Nb2C (P-3m1), +1.5% biaxial strain in the (10-10) plane; AM05; DOS near EF (about ±0.2 eV): 0.427 states/eV per atom; average Fermi velocity: 3.993 10⁵ m/s; strain energy per atom: 4.385 meV/atom; average in-plane stress (tensile positive): 4.668 GPa
Hf₂S₂SeTe (P2₁/m), lattice fixed to that of Pt₂S₂SeTe; DFT-PBEsol; reflectance at 589 nm: 42.83 %; index of refraction at 589 nm: 3.587; k (589 nm): 2.014; index of refraction at 193 nm: 1.963; k (193 nm): 2.181
Pb₂Mg₂S₂TeSe (Pm); DFT (LDA); formation enthalpy: -0.78 eV/atom
TiLa₃Sb₅ (P6₃/mcm), -2% axial strain in the [112̄0] direction; DFT-PBEsol; atomic volume: 26.4 Å3/atom
Ag3InP2O8 (C2/m), -1.5% biaxial strain in the (001) plane; DFT (LDA); calculated band gap: 1.32 eV
Pd₃V (Fmmm), biaxially strained by -1% in the (001) plane; MEAM (force field); atomic volume: 14.4 Å3/atom; vs experiment: unstrained Pd3V (I4/mmm): volume = 14.34 Å³/atom (diffraction)
V3CP (Cmcm); optB88-vdW; DOS near EF (about ±0.2 eV): 0.758 states/eV per atom
Ir₂FeIn (P4/mmm), P4/mmm configuration, 33% heteroatomic pairs; DFT-r2SCAN (remark: doubtful: it includes the strain energy of another functional's geometry); ΔE relative to the Fm3̄m configuration: 2.000 meV/atom
ε-Bi2O3 (Pccn), -1% uniaxial strain along [100]; DFT-r2SCAN; strong-absorption onset (α = 10 μm⁻¹): 3.555 eV; reflectance at 589 nm: 17.77 %; index of refraction at 589 nm: 2.458; k (589 nm): 0.000; index of refraction at 193 nm: 2.160; k (193 nm): 1.507; vs experiment: unstrained Bi2O3 (P21/c): refractive index = 2.45 (at 589 nm)
SnCuAu₂ (Fm3̄m), P = 2 GPa; rev-vdW-DF2; atomic volume: 18.1 Å3/atom
Cs3Rb3Bi2 (P3m1); vdW-DF2; calculated band gap: 0.00 eV
Au₄Ti (I4/m), -3% axial strain in the [110] direction; EAM (force field); strain energy per atom: 2.689 meV/atom; longitudinal stress in uniaxial tension (+) or compression (−): -1.582 GPa
Pd₃Mo (P6₃/mmc); PET-OMat-S (machine-learned potential) (remark: without LO-TO splitting); top zone-centre optical mode: 214 1/cm
Sc4RhCo2Hg (R-3m); HSE12; net spin moment: 0.35 Bohr magnetons per atom
CCl₃F₃Si (C2/m); r2SCAN+D3(BJ) (remark: doubtful); reciprocal of the direction-averaged inverse hole effective mass: 2.677 m_e
CuNi₂Zr (I4/mmm); SevenNet-0 (machine-learned potential); elastic modulus C44: 33.45 GPa; Poisson's ratio (Voigt–Reuss–Hill average): 0.409; longitudinal sound speed in the polycrystalline material: 4.860 km s⁻¹; shear sound speed (polycrystalline): 1.907 km s⁻¹; ΘD (elastic): 269.8 K